Simulation summary

FeMnAl2 (P4/mmm, No. 123) by PBEsol -> net magnetic moment μ 0.62 μB/atom [experiment: FeMnAl2 (alloy, Pm-3m): saturation moment per atom = 0.4725 μB (5 K, vibrating sample magnetometry)]
MgCu2HfTe4 (I-42m, No. 121) by r²SCAN -> computed band gap 1.15 eV